With DFT-r2SCAN, we obtain for La3Pt2CuIn3 in P-62m, hexagonal a calculated band gap of 0.00 eV.

Calculations on Na6AsPS8 in Pm, monoclinic (uniaxial strain ∥ [001]: +1%) with DFT-r2SCAN yield a volume of 26.3 Å³/atom.

With r2SCAN+D3(BJ), we obtain for TiPtTe4 in P2/m, monoclinic (1 GPa) a longest distance from Pt to its first shell of neighbours of 2.741 Å and a change in volume of -2.658 %.

Calculations on hafnium triselenide in P21/m, monoclinic (uniaxial strain ∥ [100]: +1%) with HSE06+D3 yield a calculated smallest direct gap of 1.356 eV, an energy relative to the unstrained cell of 0.672 meV/atom and a uniaxial stress, positive in tension of 0.967 GPa.

With PET-OMat-S (machine-learned potential), we obtain for IrCu5 in R32, rhombohedral a bulk modulus of 169 GPa.

With DFT-r2SCAN, we obtain for Li2SiSe3 in Cmc21, orthorhombic a hole mass (harmonic mean over directions) of 1.119 m_e and a median energy of the optical transitions of 6.519 eV.

Calculations on Sc2PdRh in P4/mmm, tetragonal with PET-OMat-S (machine-learned potential) yield a shear modulus (Hill average) of 46.92 GPa, a Young's modulus (Hill average) of 124.7 GPa, an elastic constant C11 of 187.4 GPa, an elastic constant C12 of 84.13 GPa, an elastic constant C13 of 95.08 GPa and an elastic constant C33 of 170.2 GPa.

Calculations on Sn2SeTe in Pmn21 (+2.4% uniaxial strain along [100]) with r2SCANh yield a calculated band gap of 1.05 eV.

In the lab, SrSiO3 (C2/c) shows a = 12.305, b = 7.129, c = 10.861 Å (single crystal, single-crystal diffraction, on the paper's own axes). In the lab, unstrained SrSiO3 (monoclinic, C2/c) shows a density of 3.65 g/cm³. Calculations on alpha-strontium metasilicate in C2/c, monoclinic (uniaxial strain ∥ [010]: -1.2%) with DFT-r2SCAN yield a lattice constant a of 12.39 Å, a lattice constant b of 7.072 Å, a lattice constant c of 10.96 Å, a density of 3.655 g/cm³, a mean distance to the nearest neighbour of 1.782 Å and a shortest distance from Sr to its first shell of neighbours of 2.442 Å.

With TASK, we obtain for TaCoSi in P42/mmc, tetragonal a density of states within about 0.4 eV of the Fermi level of 0.579 states/eV per atom.

With DFT-r2SCAN, we obtain for PtSeO4 in Cmcm, orthorhombic (remark: doubtful) a lattice constant c of 6.434 Å.

With PBEsol+SOC, we obtain for FeIr3 in Pm-3m, cubic a density of states within about 0.4 eV of the Fermi level of 1.082 states/eV per atom, a largest spin moment on one atom of 2.252 μB and a largest orbital moment on one atom, in size of 0.084 μB.

With DFT-r2SCAN, we obtain for La4PSbAs2 in Cmmm, orthorhombic ((001) biaxial strain, ε = -1.5%) a density of states within about 0.2 eV of the Fermi level of 0.058 states/eV per atom, an energy relative to the unstrained cell of 5.879 meV/atom and a mean in-plane stress, positive in tension of -2.055 GPa.

Measurements on ZnTe (F-43m) find a formation enthalpy of -28.1 kcal/mol, or -0.609 eV/atom (298 K). Calculations on ZnTe in P63/mmc with DFT-HSE06 (remark: doubtful: it includes the strain energy of another functional's geometry) yield a formation energy of -0.26 eV/atom.

With DFT-HSE06, we obtain for HfSi4C4Sn in Cm, monoclinic ((001) biaxial strain, ε = -1.5%) a calculated band gap of 0.00 eV.

With PBEsol+DMFT, we obtain for molybdenum monocarbide in F-43m, cubic a largest lasting moment of a d shell in the paramagnet of 0.177 μB, a largest instantaneous moment of a d shell of 1.754 μB and a mass enhancement of the quasiparticles of 1.204.

With CHGNet 0.3.0 (machine-learned potential), we obtain for MgZnTe2O8 in P2, monoclinic a volume of 11.5 Å³/atom.

With MS-PBEl, we obtain for Ti5Co6Ni in Immm, orthorhombic (4.5 GPa) a density of states within about 0.4 eV of the Fermi level of 0.724 states/eV per atom.

With MACE-MPA-0 (machine-learned potential), we obtain for WCu7 in Fm-3m, cubic a volume of 12.6 Å³/atom.

With MACE-MPA-0+D3(BJ) (machine-learned potential), we obtain for YLuCd2P2O2 in P2/m, monoclinic a lowest optical phonon at the zone centre (negative if imaginary) of 42.72 cm⁻¹.

With DFT-r2SCAN, we obtain for NpOSe in P4/nmm (+1.6% uniaxial strain along [100]) (remark: doubtful: the cells may be in different spin or electronic states, so their differences needn't come from the stated change) a net magnetic moment of 1.00 μB/atom.

Calculations on PdSn3Bi3 in I4mm, tetragonal with DFT-r2SCAN yield a volume of 26.8 Å³/atom.

With DFT-HSE06, we obtain for Ga2Al2BP5 in R3m, rhombohedral (remark: doubtful: it includes the strain energy of another functional's geometry) a formation energy of -0.42 eV/atom.

Calculations on Sc2InAl2N5 in P-1, triclinic with N12 yield a formation energy of -0.94 eV/atom.